We ran EAM (force field) on a (100)-oriented surface of TiMo in Cmmm (9.5 Å thick film) and found that its surface energy is 2.02 J/m2.
When a sheet of SbTaS4 is calculated with PBE, the work function is 5.49 eV.
We ran PBE+D3(BJ) on a 2D sheet of Ga2TeSe in R3m (number of layers: 2) and found that its cleavage energy is 0.32 J/m2.
We ran LDA on Hf3Si3N8 in Imm2 and found that its mean electron mass is 0.74 m_e.
We ran SCAN on a neutral Hf-on-Si antisite (6-fold site) in Hf3Si3P8 in C2 (28-atom cell) and found that its calculated gap between filled and empty levels is 0.000 eV.
When a (010)-oriented surface of ZrGe2SiO8 in Cmmm (9.6 Å thick film) is calculated with SCAN (remark: doubtful: it includes the strain energy of another functional's geometry), the surface energy is 1.19 J/m2.
When Hf3Ti3Mo2N4 in C2 is calculated with rSCAN, the density of states within about 0.4 eV of the Fermi level is 0.548 states/eV per atom.
We ran PBE on a (100)-oriented surface of In4GaP2As3 in Imm2 (4.2 Å thick film) and found that its electron affinity is 3.86 eV.
When the (010) surface of IrNiSi2 in Pmc21 (6.0 Å film) is calculated with PBE, the mean distance to the nearest neighbour is 2.300 Å, the distance between the film's outermost nuclei is 4.872 Å and the shortest distance between two atoms is 2.300 Å.
We ran PBEsol on a neutral native Si interstitial (Si_i) in Zr3Cu4Si2 in P31m (supercell of 27 atoms) and found that its density of states within about 0.4 eV of the Fermi level is 0.403 states/eV per atom.
We ran HSE06@PBE on a (11-20)-oriented surface of PbCdS2 in R-3m (4.0 Å thick film) and found that its electron affinity is 2.88 eV.
We ran PBEsol on a (001)-oriented surface of Pt2GeSi in P21 (10.9 Å thick film) and found that its work function is 4.69 eV.
We ran PBEsol on C substituting for N (site 1 of 3) in HfTi7N4 in Amm2 (1 in 8) and found that its substitution energy is 2.10 eV.
When alpha-CsCl in Pm-3m is calculated with PBEsol, the volume is 33.7 Å³/atom. In experiments on it, the volume is 35.04 Å³/atom (diffraction).
We ran PW91 on the (100) surface of Ta2NbC3 in C2/m (13.3 Å film) (remark: doubtful: it includes the strain energy of another functional's geometry) and found that its surface energy is 1.54 J/m2.
When a (110)-oriented surface of CaB6 in Pm-3m (14.7 Å thick film) is calculated with LDA (remark: doubtful: it includes the strain energy of another functional's geometry), the surface energy is 3.23 J/m2.
We ran HSE06@PBE on a (11-20)-oriented surface of GeSi3 in R3m (7.8 Å layer with hydrogen surface passivation) and found that its electron affinity is 3.21 eV.
When ScCd3 in P63/mmc is calculated with PBEsol, the volume is 20.5 Å³/atom. As measured, ScCd3 (P63/mmc) has a volume of 21.05 Å³/atom (diffraction).
When a neutral O monovacancy (V_O) in Sr2Ca2Sb2O in Imm2 (supercell of 35 atoms) is calculated with B3LYP+D4, the calculated gap between filled and empty levels is 1.180 eV.
When Zr2TiNb3 in P-6m2 is calculated with LDA (VWN) (remark: doubtful: it includes the strain energy of another functional's geometry), the energy of mixing from ZrTi2 and ZrNb2 in the P-6m2 structure is 15.63 meV/atom.
We ran PET-OMat-S (machine-learned potential) on Co2Ni2GeSi3 in Pm and found that its elastic Debye temperature is 466.3 K.
We ran PET-MAD-S 1.6+D3(BJ) (machine-learned potential) on a (010)-oriented surface of GaAlSe3 in Cm (7.6 Å thick film) and found that its surface energy is 0.43 J/m2.
When a Cl-on-Se substitution (Cl_Se) (site 2 of 3) in W2SSe3 in P3m1 (site fraction 1/12) is calculated with r2SCAN+D3(BJ), the substitution energy is 1.12 eV.
When a (100)-oriented surface of theta-Al2O3 (17.4 Å thick film) is calculated with LDA, the electron affinity is 2.96 eV. Experimentally, Al2O3 (phase not stated) has an electron affinity of 1.92 eV.